Computed values

| formula | space group | case | functional | remark | result | measured |
|---|---|---|---|---|---|---|
| tetragonal Sn$_2$TiO$_4$ | P4$_2$/mbc, No. 135 | Ir atom occupying a Sn lattice site (Ir$_{Sn}$), 1 in 8 | DFT (LDA) | doubtful | calculated widest gap near the Fermi level 0.413 eV | Sn2TiO4 (P42/mbc): optical gap 1.5 eV (roughly, the onset of the photovoltage, at an unstated temperature, by surface photovoltage spectroscopy, on a powder) |
| α-VIr | Cmmm | (100) surface, 11.5 Å film | DFT-PBEsol | - | work function 4.7 eV | - |
| Zr8Zn3CdO2 | P1 | - | vdW-DF-cx | - | calculated band gap 0.0 eV | - |
| orthorhombic NbVMo$_3$ | Cmcm, No. 63 | - | optB88-vdW | doubtful: it includes the strain energy of another functional's geometry | formation energy -0.1 eV/atom | - |
| orthorhombic Ta$_5$Pd(010) | Cmmm, No. 65 | 6.7 Å film | DFT-r2SCAN | doubtful | density of states within about 0.2 eV of the Fermi level 1.272 states/eV per atom | - |
| trigonal Sc$_2$AuGa$_3$(11$\bar{2}$0) | P3m1, No. 156 | 4.3 Å film | r2SCAN+SOC | - | work function 4.3 eV | - |
| Sr2TiPbO6 | P21/c | N substituting for O (site 2 of 3), 1 in 24 | DFT-HSE06 | doubtful: it includes the strain energy of another functional's geometry | substitution energy 5.1 eV | - |
| gamma′-GaSe | R-3m | sheet, 1 layer | HSE12s | - | calculated smallest direct gap 2.997 eV | bulk GaSe (P-6m2): smallest direct gap 2.13 eV (10 K, quoted from Cingolani 1988) |
| Fe$_3$Pt$_2$Pd | - | thin film exposing the (101) face, about 10 Å thick ({301} on the underlying tetragonal axes), with Mn for the outermost Pt | DFT-HSE06 | - | density of states within about 0.2 eV of the Fermi level 0.381 states/eV per atom; spin polarisation near the Fermi level -36.06 %; largest spin moment on one atom 4.209 μB | - |
| monoclinic Ca$_2$Pt$_2$In | C2/c, No. 15 | - | DFT-r2SCAN | - | density of states within about 0.4 eV of the Fermi level 0.350 states/eV per atom; shear modulus (Hill average) 31.89 GPa; Young's modulus (Hill average) 84.08 GPa; Poisson's ratio (Hill average) 0.318; longitudinal speed of sound in a polycrystal 3.732 km/s; transverse speed of sound in a polycrystal 1.927 km/s | - |
| perovskite SrHfS$_3$ | - | - | DFT-PBEsol | - | calculated widest gap near the Fermi level 1.339 eV; calculated gap between filled and empty levels 1.339 eV | - |
| orthorhombic Rb$_2$Cu$_2$STe | Amm2, No. 38 | neutral Cu-on-Te antisite (Cu$_{Te}$), 36-atom cell, from the pure elements | r2SCAN+D4 | doubtful: it includes the strain energy of another functional's geometry | formation energy 4.4 eV | - |
| orthorhombic Cs$_4$TlBi$_3$ | Pmm2, No. 25 | neutral missing Bi atom (V$_{Bi}$) (site 2 of 3), 32-atom cell | DFT-r2SCAN | - | mean outward shift of the defect site's first shell of neighbours -0.289 Å; largest shift of a host atom 0.290 Å | - |
| tetragonal SrCaAg | I4mm, No. 107 | - | DFT-PBEsol | - | bulk modulus 25 GPa | - |
| SrCa8Bi6 | R-3 | - | DFT-PBEsol | - | mean electron effective mass 0.09 m_e | - |
| tetragonal LaYCu$_2$ | P4/mmm, No. 123 | - | DFT-r2SCAN | - | density of states within about 0.4 eV of the Fermi level 0.740 states/eV per atom | - |